Within HSE, hexagonal diamond Si (space group P63/mmc) is found to have a theoretical widest gap near the Fermi level of 0.993 eV and a theoretical gap between filled and empty levels of 0.993 eV. As measured, it has a band gap of 1.2 eV (4-layer polytype, optical transmission).

Within DFT-LDA, Bi4ScSbTe9 (space group Cm) is found to have a theoretical widest gap near the Fermi level of 0.713 eV and a theoretical gap between filled and empty levels of 0.713 eV.

Within r2SCAN+D3(BJ), Sn substituting for Ga (site 1 of 2) in In5Ga2P7 (space group R3m) (1 in 6) is found to have a theoretical widest gap near the Fermi level of 0.514 eV and a theoretical gap between filled and empty levels of 0.000 eV.

Substitutional aluminum on the lead site (AlPb) (site 1 of 2) in Pb2CaSrTe4 (space group P2/m) (1 in every 8 substituted) was studied in DD-r2SCANH (remark: doubtful: a hybrid seldom loses a moment, so this one has probably kept a false state from its start), where its theoretical widest gap near the Fermi level equals 1.041 eV, its theoretical gap between filled and empty levels equals 0.000 eV, its net spin moment of the cell equals 0.000 μB and its largest spin moment on one atom equals 0.000 μB.

beta-GaS (space group P63/mmc) was studied in HSE, where its theoretical widest gap near the Fermi level equals 2.393 eV and its theoretical gap between filled and empty levels equals 2.393 eV. As measured, GaS (P63/mmc) has a band gap of 2.52 eV (layered hexagonal, photoconductivity spectroscopy).

CoTeBr (space group C2/m) was studied in r2SCAN+rVV10, where its theoretical widest gap near the Fermi level equals 0.819 eV and its theoretical gap between filled and empty levels equals 0.819 eV.

RuPSe (space group P21/c) was studied in HSE, where its theoretical widest gap near the Fermi level equals 0.838 eV and its theoretical gap between filled and empty levels equals 0.838 eV.

Within r2SCANh, Ta4SrO11 (space group P6322) is found to have a theoretical widest gap near the Fermi level of 4.878 eV and a theoretical gap between filled and empty levels of 4.878 eV.

Bi-site Ir in rhombohedral perovskite BiAlO3 (25% Ir) was studied in rev-vdW-DF2, where its theoretical widest gap near the Fermi level equals 1.616 eV and its theoretical gap between filled and empty levels equals 1.616 eV.

The neutral gallium vacancy (VGa) in GaAgSe2O8 (space group C2/m) (48-site supercell) was studied in RS-DDH, where its theoretical widest gap near the Fermi level equals 2.254 eV, its net spin moment of the cell equals 3 μB and its largest spin moment on one atom equals 0.596 μB.

Substitutional iron on the tin site (FeSn) in SnGeSi2O8 (space group P2) (1 in every 4 substituted) was studied in HSE, where its theoretical widest gap near the Fermi level equals 2.048 eV, its theoretical gap between filled and empty levels equals 2.048 eV, its net spin moment of the cell equals 4 μB and its largest spin moment on one atom equals 3.433 μB.

Within HSE06+D3(BJ), a neutral molybdenum-on-tungsten antisite (MoW) in MoWAs2Br2 (space group P3m1) (24-site supercell) is found to have a theoretical widest gap near the Fermi level of 1.084 eV and a theoretical gap between filled and empty levels of 1.084 eV.

Fe substituting for Mn in a sheet of MnS2 (14.3% Fe) was studied in r²SCAN (remark: doubtful: the moment doesn't fit the electron count, so bands are partly filled on this k-mesh), where its theoretical widest gap near the Fermi level equals 0.502 eV and its theoretical gap between filled and empty levels equals 0.000 eV.

Within GGA-PBEsol, substitutional lithium on the magnesium site (LiMg) (6-fold site) in PdMg2O4 (space group Imma) (1 in every 16 substituted) (remark: doubtful: the moment doesn't fit the electron count, so bands are partly filled on this k-mesh) is found to have a theoretical widest gap near the Fermi level of 0.598 eV and a theoretical gap between filled and empty levels of 0.000 eV.

Substitutional gold on the nickel site (AuNi) (next to 1 Ge, 3 Si and 4 Ti) in Ni2Ti2GeSi (space group R3m) (1 in every 8 substituted) was studied in HSE, where its theoretical widest gap near the Fermi level equals 0.622 eV and its theoretical gap between filled and empty levels equals 0.000 eV.

MgBeSi2As4 (space group I-4) was studied in CAM-B3LYP, where its theoretical widest gap near the Fermi level equals 4.485 eV and its theoretical gap between filled and empty levels equals 4.485 eV.

Within GGA-PBEsol, substitutional selenium on the antimony site (SeSb) in Zn2Si2As3Sb (space group C2) (1 in every 4 substituted) is found to have a theoretical widest gap near the Fermi level of 0.584 eV and a theoretical gap between filled and empty levels of 0.000 eV.

Substitutional titanium on the germanium site (TiGe) in magnesium orthogermanate (space group I41/amd) (1 in every 4 substituted) was studied in r2SCAN0, where its theoretical widest gap near the Fermi level equals 6.785 eV and its theoretical gap between filled and empty levels equals 6.785 eV. Experiment gives Mg2GeO4 (spinel, Fd-3m) an optical gap of 5.1 eV (film, spectroscopic ellipsometry).

Cd5PbS3Se3 (space group Cm) was studied in HSE, where its theoretical widest gap near the Fermi level equals 1.643 eV and its theoretical gap between filled and empty levels equals 1.643 eV.

Within evGW0@PBEsol, P substituting for N in SrCa2N2 (space group P-3m1) (1 in 12) is found to have a theoretical widest gap near the Fermi level of 2.362 eV and a theoretical gap between filled and empty levels of 2.362 eV.

Substitutional sulfur on the selenium site (SSe) (site 2 of 3) in SnPSe3 (space group P21/c) (1 in every 24 substituted) was studied in HSE, where its theoretical widest gap near the Fermi level equals 2.419 eV and its theoretical gap between filled and empty levels equals 2.419 eV. As measured, undoped SnPSe3 (P21/c) has a band gap of 1.73 eV (single crystal).

Within PBE0, substitutional zinc on the cadmium site (ZnCd) (next to 1 S and 3 Se) in Cd5MgS2Se4 (space group R3) (1 in every 10 substituted) is found to have a theoretical widest gap near the Fermi level of 2.755 eV and a theoretical gap between filled and empty levels of 2.755 eV.

Substitutional gold on the zinc site (AuZn) in ilmenite-type zinc metasilicate (space group R-3) (1 in every 8 substituted) was studied in r²SCAN, where its theoretical widest gap near the Fermi level equals 2.269 eV and its theoretical gap between filled and empty levels equals 0.000 eV.

Within DD-RSH-CAM, substitutional platinum on the molybdenum site (PtMo) in scheelite-type barium molybdate (space group I41/a) (1 in every 4 substituted) is found to have a theoretical widest gap near the Fermi level of 4.842 eV and a theoretical gap between filled and empty levels of 4.842 eV. In experiments on undoped BaMoO4 (scheelite, I41/a), the optical gap is 4.47 eV (powder, ball-milled 30 min at 850 rpm, crystallite size 27 nm, UV-Vis absorption).